Simulation summary

We ran HSE06 on Co_Ni in Ru2PtNiAl4 (P4/mmm, #123) (sublattice concentration 1/4) and found that its density of states within about 0.4 eV of the Fermi energy is 0.188 states/eV per atom, its spin polarization around the Fermi energy is 5.36 %, its total magnetization of the cell is 0.891 μB and its max. atomic spin moment m_s is 1.480 μB. We ran HSE06 on the (11-20) surface plane of ScNi2Sb (P63/mmc, #194) (t_film = 10.5 Å) and found that its density of states within about 0.2 eV of the Fermi energy is 0.387 states/eV per atom. When the (11-20) surface of NiAuSn6 (R-3) (12.7 Å film) is calculated with r2SCAN, the electron work function is 4.32 eV. When the (001) surface of SrAu3Sn3 (Pmmn) (9.5 Å film) is calculated with HSEsol (remark: doubtful), the density of states within about 0.2 eV of the Fermi energy is 0.269 states/eV per atom. We ran HSEsol on the (110) surface plane of TiV2Mo (Fm-3m, #225) (t_film = 4.3 Å) and found that its calculated band gap is 0.00 eV. We ran OFR2 on v_Rh⁰ (8-fold site) in Mg4Rh3Ni (R-3m, #166) (32-atom supercell) and found that its density of states within about 0.4 eV of the Fermi energy is 0.627 states/eV per atom. We ran LDA on In8GaSn6 (R-3) and found that its density of states within about 0.4 eV of the Fermi energy is 0.454 states/eV per atom. We ran PBEsol on Ta_Ti in ScTiNi4Al2 (P4/mmm, #123) (sublattice concentration 1/4) and found that its substitutional energy is 0.56 eV. When the (10-11) surface plane of Sn2Se3 (R-3c, #167) (t_film = 5.8 Å) is calculated with HSE06, the calculated band gap is 0.98 eV. We ran PBEsol on LaRuIrP2 (I-4m2, #119) and found that its cell volume per atom is 17.4 Å³ per atom. When In_Tl in TlTe (C2/c, #15) (sublattice concentration 1/16) is calculated with rev-vdW-DF2 (remark: doubtful), the density of states within about 0.4 eV of the Fermi energy is 0.270 states/eV per atom. We ran r2SCAN on a neutral Ag-on-P antisite in AgCd3PS6 (Cc) (44-atom cell, from the pure elements) and found that its energy of formation is 3.49 eV. When the (001) surface of Ca2PN3 (Cmce) (16.8 Å film) is calculated with HSE06, the mean distance to the closest neighbouring atom is 1.884 Å, the film thickness t from the outermost nuclear positions is 15.70 Å and the minimum distance between any two atoms is 1.592 Å. We ran r2SCAN on SnGeSe4 (P-42c) and found that its calculated largest gap near E_F is 0.920 eV and its calculated electronic gap between occupied and empty levels is 0.920 eV. When a neutral Co vacancy (next to 10 Co and 2 Cu) in Co8Cu (I4/mmm) (27-atom cell, Cu-rich) is calculated with MACE-MPA-0 (machine-learned potential), the energy of formation is 1.73 eV. When Ca_Sr in SrH2O2 (Pnma, #62) (sublattice concentration 1/8) is calculated with HSE06, the unit cell dimension a is 9.996 Å, the lattice parameter b is 3.897 Å, the c-axis lattice parameter is 6.025 Å, the ⟨d_NN⟩ (dopant site, 11-fold coordination) is 2.576 Å and the change in average atomic volume is -1.081 %. When Zr2TiSnO8 (C222) is calculated with HSE06, the density ρ is 4.932 g/cm^3, the mean distance to the closest neighbouring atom is 2.001 Å, the unit cell dimension a is 5.543 Å, the lattice parameter b is 10.44 Å, the c-axis lattice parameter is 5.549 Å and the mean Ti–neighbor distance (6 nearest neighbors) is 1.972 Å. When ordered Ta0.5Nb0.5FeCoGa (P-4m2, #115) is calculated with MACE-MPA-0 (machine-learned potential), the cell volume per atom is 13.1 Å³ per atom. We ran r2SCAN on Pt substituting for Ir in MgIrP (P21/c) (12.5% Pt) and found that its density of states within about 0.4 eV of the Fermi energy is 0.210 states/eV per atom. We ran LDA on the (100) surface plane of V5Al (Cmmm, #65) (t_film = 4.3 Å) and found that its electron work function is 5.09 eV. When Cu_Ni (site 1 of 3) in TaNi7 (P-6m2, #187) (sublattice concentration 1/21) is calculated with r2SCAN, the unit cell dimension a is 5.056 Å, the c-axis lattice parameter is 4.074 Å, the ⟨d_NN⟩ (dopant site, 12-fold coordination) is 2.525 Å and the change in average atomic volume is 0.364 %. When Nb_Al (site 3 of 3) in WAl5 (P6322, #182) (sublattice concentration 1/30) is calculated with HSE06 (remark: doubtful: it includes the strain energy of another functional's geometry), the substitutional energy is 0.45 eV. We ran PBEsol on MnRuIr4 (P2/m, #10) and found that its mean Ir–neighbor distance (12 nearest neighbors) is 2.684 Å and its mean Ru–neighbor distance (12 nearest neighbors) is 2.653 Å. Experiment gives AlYO3 (P63/mmc) a volume of 12.34 Å³/atom (diffraction). We ran HSE06 on AlYO3 (C2/m, #12) and found that its cell volume per atom is 12.4 Å³ per atom. When Ir4Rh4Zn4AlIn3 (P-43m) is calculated with MACE-MPA-0 (machine-learned potential), the compression modulus is 170 GPa. We ran optPBE-vdW on Zn substituting for Al in Sc2VAlO6 (R3) (1 in 4) and found that its total magnetization of the cell is 7 μB and its max. atomic spin moment m_s is 1.735 μB. We ran r2SCAN+SOC on Sb_Br⁰ in La5Sb3Br (P63/mcm, #193) (vs. pure elements, 36 atoms/cell) (remark: doubtful: it includes the strain energy of another functional's geometry) and found that its energy of formation is 1.62 eV. When In_Cd (site 1 of 8) in ordered CdS0.75Se0.25 (R3m, #160) (sublattice concentration 1/24) is calculated with r2SCAN (remark: doubtful: two programs disagree under PBEsol), the c-axis lattice parameter is 82.49 Å. We ran MACE-MPA-0 (machine-learned potential) on Ti3Pt3Ge2Si (Imm2, #44) and found that its heat of formation is -0.89 eV/atom. We ran HSE06 on the (11-20) surface plane of ordered In0.6Ga0.4P0.2Sb0.8 (R3m, #160) (t_film = 4.4 Å) and found that its calculated direct band gap is 1.970 eV. We ran r2SCAN+D3(BJ) on O_S in 1T-NbS2 (sublattice concentration 1/18) and found that its density of states within about 0.4 eV of the Fermi energy is 0.461 states/eV per atom. We ran PBEsol on RuCu4Au4 (I4/mmm) and found that its cell volume per atom is 14.3 Å³ per atom.